Within SevenNet-0 (machine-learned potential), ordered In<sub>0.25</sub>Ga<sub>0.75</sub>Sb<sub>0.5</sub>As<sub>0.5</sub> (space group Amm2) is found to have a volume of 28 Å3/atom.
2H-MoTe<sub>2</sub> (space group P6<sub>3</sub>/mmc) (+1.5% strain applied along the [1-100] axis) was studied in rev-vdW-DF2, where its volume equals 26 Å3/atom. In the lab, unstrained MoTe2 (P63/mmc) shows a volume of 24.96 Å³/atom (diffraction).